Simulation summary

pentaniobium trisilicide (Nb₅Si₃) (I4/mcm, no. 140), +3% (001) biaxial strain, out-of-plane dimension fixed / SCAN / density of states within about 0.4 eV of the Fermi energy: 0.409 states/eV per atom
TiW₇ (Cmmm, no. 65) / PBEsol / atomic volume: 16 Å3/atom
K₄CuAlF₈ (C2/m, no. 12), -1% equibiaxial strain in (001) / PBEsol / unit-cell edge length a: 13.87 Å / lattice constant b: 3.787 Å / lattice constant c: 8.638 Å / density: 3.071 g/cc / ⟨dNN⟩: 2.112 Å / minimum first-shell coordination distance d_min of K: 2.469 Å
wurtzite cadmium selenide (P6₃mc, no. 186), uniaxial strain ∥ [0001]: -1% / HSE06@PBE / calculated direct gap Eg,dir: 1.328 eV; vs experimental value: unstrained CdSe (hexagonal, P63mc): band gap 1.74 eV
CuPt (P-6m2) / PBEsol (remark: doubtful) / ⟨dNN⟩: 2.650 Å
MgZrHg₆ (P6̄m2, no. 187) / PET-OMat-S (machine-learned potential) (remark: without LO-TO splitting) / top zone-centre optical mode: 173 cm-1
NbOS (Cmmm, no. 65) / SevenNet-0 (machine-learned potential) / atomic volume: 16 Å3/atom
W₂MoS₃Se₃, two-dimensional crystal / r²SCAN / unit-cell edge length a: 3.252 Å / lattice constant b: 16.87 Å / ⟨dNN⟩: 2.445 Å / thickness between the outermost atoms: 3.402 Å / minimum first-shell coordination distance d_min of Se: 2.528 Å / maximum first-shell bond length around selenium: 2.546 Å
In₂NP (Pmc2₁, no. 26) / r²SCAN / calculated energy band gap: 0.0 eV
WMoAl₁₀ (P312, no. 149) / EAM (force field) / B0: 69 GPa
MgCu₂SnTe₄ (I4̄, no. 82), uniaxial strain ∥ [001]: -0.5% / BLYP (remark: doubtful: so small a gap may close between the k-points) / calculated energy band gap: 0.0 eV
cubic indium arsenide (F4̄3m, no. 216) / SCAN (remark: without LO-TO splitting) / top zone-centre optical mode: 212 cm-1; vs experimental value: highest zone-centre phonon 221.8 cm⁻¹ (polycrystal, 295 K, micro-Raman)
InAl4P5 (R3m), -3% uniaxial strain along [0001] / PBE / orientationally averaged effective hole mass (harmonic average): 0.389 m_e / strain-induced change in total energy: 8.584 meV per atom / longitudinal stress in uniaxial tension (+) or compression (−): -4.140 GPa
Al₄Se₃S (P3m1, no. 156) / optB86b-vdW / average electron effective mass: 0.69 m_e
Hf₂Ti₂NbN₅ (I4mm, no. 107) / PET-OMat-S (machine-learned potential) / Voigt–Reuss–Hill shear modulus: 126.5 GPa / polycrystalline Young's modulus (Hill): 326.8 GPa / C11: 456.9 GPa / C12: 210.3 GPa / C13: 142.3 GPa / C33: 451.4 GPa
Hg₂MgS₂Se (I4̄m2, no. 119) / PBEsol / lowest optical phonon frequency at Γ (imaginary shown as negative): 19.00 cm-1